compound  space group  case  method  remark  result  experiment
copper indium telluride (CuInTe2)  C2/m  +0.5% equibiaxial strain in (100)  PBE+D4  -  density of states within about 0.2 eV of the Fermi energy 0.637 states/eV per atom; avg. Fermi velocity v_F 6.030 10⁵ m/s; energy difference ΔE with respect to the unstrained lattice 0.305 meV/atom; average of the two in-plane principal stresses (tension taken as positive) 0.404 GPa  -
RuCuBC  Amm2  -  r²SCAN  doubtful: it includes the strain energy of another functional's geometry  ΔH_f 0.4 eV/atom  -
Na3AgH4O4  Cm  uniaxial strain ε = -2.25% along [010]  GGA-PBEsol  -  longest Ag bond length in the first coordination shell 2.607 angstrom  -
barium zirconium titanium oxide (Ba2ZrTiO6)  P4/mmm  under uniaxial strain of +3% in the [110] direction, other dimensions fixed  GGA-PBEsol  doubtful  harmonic mean of the directional hole effective masses 1.297 m_e  -
TiSiC2  P3m1  -  WC  -  electron effective mass m* 0.89 m_e  -
calcium tantalum niobium oxide (CaTaNb2O6)  Amm2  -  DFT-LDA  -  volume per atom 12 A^3/atom  -
beta-Co  -  face-centered cubic starting structure  PET-OMat-S (machine-learned potential)  -  ΔE vs. BCC -84.61 meV/atom  -
B2NP  P-4m2  -  DFT-LDA  -  harmonic mean of the directional hole effective masses 0.245 m_e; G_Hill 222.4 GPa; E_Hill 510.5 GPa; elastic constant C11 537.2 GPa; elastic constant C12 42.18 GPa  -
scandium aluminum nitride (Sc3Al2N5)  C2/m  -  GGA-PBEsol  -  harmonic mean of the directional hole effective masses 0.419 m_e  -
vanadium molybdenum silicide (VMo4Si10)  I4/mmm  uniaxial strain ε = -0.8% along [001]  GGA-PBEsol  -  density of states within about 0.4 eV of the Fermi energy 0.206 states/eV per atom; energy difference ΔE with respect to the unstrained lattice 1.291 meV/atom; σ (uniaxial, tension positive) -3.806 GPa  -
TlGaSeTe  P63mc  -  PBE+D3  doubtful: it includes the strain energy of another functional's geometry  ΔH_f -0.2 eV/atom  -
La2AlInGeSi  Imm2  uniaxial strain ε = -1.5% along [100]  GGA-PBEsol  -  volume per atom 24 A^3/atom  -
AlGa2P2As  I-4m2  -  GGA-PBE  -  electron effective mass m* 0.11 m_e  -
CsCl-type NaF  -  -  GGA-PBE  -  volume per atom 12 A^3/atom  NaF (Fm-3m): volume 12.49 Å³/atom (341 K, diffraction)
YAlO3  R-3c  +3% biaxial strain in the (0001) plane  PET-OMat-S (machine-learned potential)  -  volume per atom 11 A^3/atom  unstrained YAlO3 (P63/mmc): volume 12.34 Å³/atom (diffraction)
Y2GeSiO7  Cm  in the La2GeSiO7 lattice  MACE-MPA-0+D3(BJ) (machine-learned potential)  -  bulk elastic modulus 85 GPa  -
rhombohedral BaTiO3  R3m  -  GGA-PBE  -  energy relative to the P4mm phase -2.83 meV/atom  -
SiGe  Cm  -  GFN1-xTB (tight binding)  -  G_Hill 39.49 GPa; E_Hill 101.2 GPa  -
scandium tantalum chloride (ScTaCl8)  P2  +1% equibiaxial strain in (001)  HSE  doubtful: it includes the strain energy of another functional's geometry  energy difference ΔE with respect to the unstrained lattice -2.423 meV/atom  -
hafnium niobium carbide (Hf3Nb3C4)  P3m1  in the Ti3Nb3C4 lattice  r²SCAN  -  density of states within about 0.2 eV of the Fermi energy 0.484 states/eV per atom  -
B4 MgS  -  -  MACE-MPA-0 (machine-learned potential)  -  volume per atom 23 A^3/atom  MgS (Fm-3m): volume 17.61 Å³/atom (diffraction)
gallium aluminum phosphide (Ga3Al2P5)  I-4m2  in the Ga3Al2As5 lattice  PBE0  -  calculated direct band gap 2.399 eV  -
Cd4AsPCl2  Pm  ordered Pm structure with 62% unlike-atom pairs  PET-OMat-S+D3(BJ) (machine-learned potential)  -  volume per atom 26 A^3/atom  -
Ca2AuSbS4  Pmmm  1.5 GPa  GGA-PBEsol  -  volume per atom 21 A^3/atom  -
MoCrC2  P63/mmc  +1% biaxial strain in the (0001) plane, other dimensions held  GGA-PBEsol  doubtful: the average over energy may be far from the value at the Fermi level itself, and can even change the other way  density of states within about 0.2 eV of the Fermi energy 0.322 states/eV per atom  -
titanium molybdenum nitride (TiMoN2)  P-3m1  -  rev-vdW-DF2  -  ΔH_f -1.2 eV/atom  -
barium strontium titanium oxide (BaSrTi2O6)  Amm2  4 GPa  GGA-PBE  -  calculated energy gap 2.0 eV  Ba0.5Sr0.5TiO3 (alloy, Pm-3m): optical gap 3.05 eV (film, spin-coated at 5500 rpm on Si(100), annealed 850 C, reflectance Tauc plot)
nickel tin vanadium oxide (NiSnV2O8)  C2/m  -  rSCAN  -  total magnetic moment per atom 0.2 μ_B/atom  -
tungsten molybdenum oxide (W2MoO9)  Cmmm  -4.5% equibiaxial strain in (001)  PET-OMat-S (machine-learned potential)  -  volume per atom 14 A^3/atom  -
iron gallium nitride (Fe2GaN3)  Imm2  -1.2% equibiaxial strain in (100)  GGA-PBE  -  cell parameter a 3.139 angstrom; b 9.331 angstrom; c lattice constant 4.176 angstrom; density ρ 6.066 g/cm³; mean nearest-neighbour (NN) spacing 1.857 angstrom; minimum first-shell coordination distance d_min of N 1.834 angstrom  -
BaEuSn2O6  P4/mmm  -  GGA-PBEsol  -  volume per atom 14 A^3/atom  -
InGa3S4  P3m1  +2% biaxial strain in the (0001) plane, other dimensions held  r2SCAN+D3(BJ)  -  harmonic mean of the directional hole effective masses 0.471 m_e; energy difference ΔE with respect to the unstrained lattice 7.139 meV/atom; average of the two in-plane principal stresses (tension taken as positive) 2.561 GPa  -